Simulation summary

* MnCo2Ga4 [P4/mmm]: r2SCAN+rVV10 DOS within ~0.4 eV of EF 0.457 states/eV per atom, max. atomic spin moment ms 3.321 μB
* TaNb2SiC4 [P3m1], V_Ta^0, periodic cell with 32 atoms: DFT-HSE06 DOS within ~0.4 eV of EF 0.297 states/eV per atom
* Ti6Pt7Al16 [Fm-3m], Pb_Al (13-fold site), on 1 of 16 sublattice sites: DFT-r2SCAN DOS within ~0.4 eV of EF 0.303 states/eV per atom
* In3AlN3P [P3m1], O substituting for N (next to 1 Al), 1 in 12: DFT-PBEsol DOS within ~0.4 eV of EF 0.134 states/eV per atom
* EuAg4In8 [C2/m]: DFT-PBEsol DOS within ~0.4 eV of EF 0.574 states/eV per atom, spin polarisation near the Fermi level 40.85 %, max. atomic spin moment ms 6.886 μB
* Ti4Pd4Zn [I4/mmm], V_Pd^0, periodic cell with 27 atoms: DFT (LDA) DOS within ~0.4 eV of EF 1.011 states/eV per atom
* Hf3AlN2 [P6_3/mmc], Zn_Al, on 1 of 8 sublattice sites: r2SCAN+SOC DOS within ~0.4 eV of EF 0.373 states/eV per atom
* Co4Ni2Pt3Cu [Cm]: DFT-r2SCAN DOS within ~0.4 eV of EF 0.886 states/eV per atom, spin polarisation near the Fermi level -64.67 %, max. atomic spin moment ms 2.123 μB, energy relative to the composition-weighted average of Co4Ni5Cu and Co4Pt5Cu in their Cm forms -34.33 meV atom⁻¹
* fct CoPt, Ag_Co, on 1 of 16 sublattice sites: HISS DOS within ~0.4 eV of EF 0.302 states/eV per atom, spin polarisation near the Fermi level -33.45 %, M_tot per cell 38.84 μB, max. atomic spin moment ms 2.508 μB
* WAl5 [P6_322], Nb_Al (site 3 of 3), on 1 of 30 sublattice sites: DFT-HSE06 DOS within ~0.4 eV of EF 0.198 states/eV per atom
* Mo2GaC MAX phase: DFT-HSE06 DOS within ~0.4 eV of EF 0.443 states/eV per atom
* TiRu2Ni2Al3 [Amm2]: SOGGA11 DOS within ~0.4 eV of EF 0.490 states/eV per atom, GH 75.71 GPa, modulus of elasticity (Hill average) 196.9 GPa, Poisson's ratio νH in the Hill approximation 0.301
* Ti2VGe2 [P4/mbm], Ge_V^0, periodic cell with 30 atoms: DFT (LDA) DOS within ~0.4 eV of EF 0.644 states/eV per atom
* gamma'-MoC, Ti_Mo (site 1 of 2), on 1 of 16 sublattice sites: DFT-r2SCAN DOS within ~0.4 eV of EF 0.485 states/eV per atom
* TiMn2S6 [P-3m1], P substituting for S (site 2 of 3), 1 in 24: r2SCAN+rVV10 DOS within ~0.4 eV of EF 0.201 states/eV per atom, spin polarisation near the Fermi level 27.22 %, M_tot per cell 23.38 μB, max. atomic spin moment ms 3.185 μB
* Sc4B7C [P6/mmm], dopants on mutually distant sites: SCAN DOS within ~0.4 eV of EF 0.263 states/eV per atom
* Y2Ir4CuP3 [P-4m2], neutral Cu vacancy, 40-atom cell: DFT-HSE06 DOS within ~0.4 eV of EF 0.226 states/eV per atom
* CuO [P4_2/mmc]: DFT-PBEsol DOS within ~0.4 eV of EF 0.569 states/eV per atom, GH 24.18 GPa, modulus of elasticity (Hill average) 69.16 GPa, elastic stiffness c11 221.1 GPa, elastic stiffness c12 89.37 GPa, elastic stiffness c13 143.8 GPa; vs measured: CuO (C2/c): shear modulus = 47 GPa (polycrystal, measured elastic data extrapolated to full density), Young's modulus = 125 GPa (polycrystal, measured elastic data extrapolated to full density)
* In4Au3SnBi [P3m1], Cd_In (site 2 of 4), on 1 of 16 sublattice sites: DFT-PBEsol DOS within ~0.4 eV of EF 0.368 states/eV per atom
* AgCu5Sn2 [Pmm2]: HSE03 DOS within ~0.4 eV of EF 0.211 states/eV per atom
* Zr2Si [I4/mcm], Na substituting for Si, 1 in 8: DFT-HSE06 DOS within ~0.4 eV of EF 0.424 states/eV per atom
* Sr2PdAg [P2_1/m], O_i^0, periodic cell with 32 atoms: HSE03 DOS within ~0.4 eV of EF 0.390 states/eV per atom
* Ti2CGe [R-3m], W_Ti, on 1 of 14 sublattice sites: r2SCAN+SOC DOS within ~0.4 eV of EF 0.533 states/eV per atom
* Mn3FeNi12 [Cmmm], Fe_Mn^0 (site 2 of 2), periodic cell with 32 atoms: DFT-r2SCAN DOS within ~0.4 eV of EF 0.510 states/eV per atom, spin polarisation near the Fermi level -37.62 %, M_tot per cell 44.08 μB, max. atomic spin moment ms 3.660 μB
* HfZrMoIr [F-43m], neutral Hf-on-Ir antisite, 32-atom cell: r2SCAN+SOC DOS within ~0.4 eV of EF 0.621 states/eV per atom
* L12 Pt3Ag [Pm-3m], Sn substituting for Ag, 1 in 8: DFT-PBEsol DOS within ~0.4 eV of EF 0.845 states/eV per atom
* VZn2Ga [P4/mmm]: DFT-HSE06 DOS within ~0.4 eV of EF 0.231 states/eV per atom
* Zr6RhSb2 [P31m], neutral Rh-on-Sb antisite, 27-atom cell: r2SCAN+SOC DOS within ~0.4 eV of EF 0.835 states/eV per atom
* Hf2Ti2S5Se3 [P3m1], Lu substituting for Hf (site 1 of 2), 1 in 8: rVV10 DOS within ~0.4 eV of EF 0.267 states/eV per atom
* V2W3N5 [Cm], Sb substituting for W (site 2 of 3), 1 in 9: AM05 DOS within ~0.4 eV of EF 0.276 states/eV per atom
* TaWMo4Al2 [R-3m], neutral Al-on-Mo antisite (8-fold site), 32-atom cell: DFT-PBEsol DOS within ~0.4 eV of EF 0.872 states/eV per atom
* Pd6SiSb2 [P31m], As_Sb, on 1 of 12 sublattice sites: DFT-HSE06 DOS within ~0.4 eV of EF 0.269 states/eV per atom